Computed values

SrZrNi10 [P6/mmm] by DFT-PBEsol → DOS near E_F (about ±0.4 eV) 1.199 states/eV per atom, spin polarization near the Fermi level -32.70 %, largest single-site spin moment (m_max) 0.355 Bohr magnetons
Mn3SnN [P-4m2] by DFT-PBE → DOS near E_F (about ±0.4 eV) 0.896 states/eV per atom, largest single-site spin moment (m_max) 2.293 Bohr magnetons [experiment: Mn3SnN (Pm-3m): ordered moment 2.5 μB (powder, for Mn, 250 K, neutron diffraction)]
LuPtBi [No. 131] by DFT-PBEsol → DOS near E_F (about ±0.4 eV) 0.471 states/eV per atom, relative energy vs. F-43m ordering 301.7 meV atom⁻¹
Hf2TaNi2Si3 [No. 8], biaxial ε_∥ = -0.8%, (001) plane by DFT-PBE → DOS near E_F (about ±0.4 eV) 0.435 states/eV per atom
Hf4CN3 [Pmmm], at 3 GPa by DFT-r2SCAN → DOS near E_F (about ±0.4 eV) 0.261 states/eV per atom
NbTi3O8 [No. 25], biaxial ε_∥ = +2.4%, (010) plane by DFT-PBE (remark: doubtful) → DOS near E_F (about ±0.4 eV) 0.340 states/eV per atom
SrSnSb [No. 146] by TPSS → DOS near E_F (about ±0.4 eV) 0.420 states/eV per atom
hexagonal Mg2Ni, biaxial ε_∥ = +1.2%, (10-10) plane by DFT (LDA) → DOS near E_F (about ±0.4 eV) 0.507 states/eV per atom
Mn3PtZn4 [Cmmm], no spin by DFT-r2SCAN → DOS near E_F (about ±0.4 eV) 1.022 states/eV per atom
Ta2NbWO8 [Imm2] by DFT-PBEsol → DOS near E_F (about ±0.4 eV) 0.396 states/eV per atom, G_H 102.2 GPa, VRH Young's modulus 272.3 GPa
Zr2TiN3 [No. 11], biaxial ε_∥ = +1%, (010) plane by DFT-r2SCAN → DOS near E_F (about ±0.4 eV) 0.360 states/eV per atom
TlTi5S8 [No. 12] by DFT-r2SCAN → DOS near E_F (about ±0.4 eV) 0.603 states/eV per atom
Co3NiSiGe [Pm] by DFT (LDA) → DOS near E_F (about ±0.4 eV) 0.978 states/eV per atom, spin polarization near the Fermi level -12.45 %, largest single-site spin moment (m_max) 0.369 Bohr magnetons
Ti3SiSe8 [No. 12] by DFT-PBEsol → DOS near E_F (about ±0.4 eV) 0.362 states/eV per atom
Y3Au4 [R-3], on the lattice of Y3Pd4 by DFT-PBEsol → DOS near E_F (about ±0.4 eV) 0.581 states/eV per atom
ZrTi3V2N6 [No. 25], biaxial ε_∥ = -0.8%, (001) plane by DFT-PBEsol → DOS near E_F (about ±0.4 eV) 0.562 states/eV per atom, strain energy per atom 2.251 meV atom⁻¹, mean biaxial stress (tension positive) -4.732 GPa